Within HISS, tetragonal Pb2SeTe in #129 (+1.6% biaxial strain in the (001) plane) is found to have a V/N of 33 A^3/atom.
Within MACE-MPA-0 (machine-learned potential), tetragonal WInAl2 in #139 is found to have a V/N of 16 A^3/atom.
Within PET-OMat-S (machine-learned potential), tetragonal HfZrCo2As2 in #115 is found to have a V/N of 16 A^3/atom.
Within BEEF-vdW, monoclinic GaSbSeTe2 in #12 is found to have a V/N of 35 A^3/atom.
Within DFT (r2SCAN), hexagonal zirconium disilicide in #180 is found to have a V/N of 17 A^3/atom. Experiment gives ZrSi2 (Cmcm) a volume of 16.79 Å³/atom (diffraction).
trigonal SnSi5C4Ge2 in #156 was studied in hybrid DFT (HSE06), where its V/N equals 14 A^3/atom.
Within r2SCAN+D3(BJ)-ATM, monoclinic SrCdH2O2F2 in #6 is found to have a V/N of 13 A^3/atom.
tetragonal MgTaGe in #129 was studied in r2SCAN+SOC, where its V/N equals 19 A^3/atom.
hexagonal Hf4AlSnC2 in #187 was studied in PET-OMAD-S (machine-learned potential), where its V/N equals 17 A^3/atom.
Within BEEF-vdW, tetragonal Sn4SSe2Te in #123 is found to have a V/N of 29 A^3/atom.
Within PET-OMat-S (machine-learned potential), orthorhombic B4NAs3 in #25 is found to have a V/N of 12 A^3/atom.
chalcopyrite LiInSe2 in I-42d was studied in DFT (r2SCAN), where its V/N equals 26 A^3/atom.
Within DFT-PBEsol, cubic Hf3TiRh4P4 in #215 is found to have a V/N of 17 A^3/atom.
orthorhombic Mg3Hf3Ir3InGa2 in #44 was studied in hybrid DFT (HSE06), where its V/N equals 17 A^3/atom.
Within HSE03, tetragonal Pd2PtAl in #123 is found to have a V/N of 15 A^3/atom.
Within DFT (r2SCAN), tetragonal BaPtSn3 in #107 is found to have a V/N of 27 A^3/atom.
Within hybrid DFT (HSE06), cubic Ba4Te3S in #221 is found to have a V/N of 41 A^3/atom.
Within hybrid DFT (HSE06), monoclinic Sn2GeSi in #5 (+2.4% uniaxial strain along [100]) is found to have a V/N of 28 A^3/atom.
Within DFT (r2SCAN), tetragonal SnMo2CGe2 in #119 is found to have a V/N of 19 A^3/atom.
Within SevenNet-0 (machine-learned potential), half-Heusler LiAlGe is found to have a V/N of 18 A^3/atom. Experiment gives LiAlGe (F-43m) a volume of 17.81 Å³/atom (293 K, diffraction).
Within DFT-PBEsol, triclinic In5SnBiSb2Te in #1 is found to have a V/N of 36 A^3/atom.
Sn3Ge4C in P3m1 (at 3 GPa) was studied in DFT-PBEsol, where its V/N equals 23 A^3/atom.
monoclinic GaAl2N2As in #4 was studied in N12, where its V/N equals 13 A^3/atom.
Within rVV10, HfSnSe2Te2 in P-3m1 is found to have a V/N of 29 A^3/atom.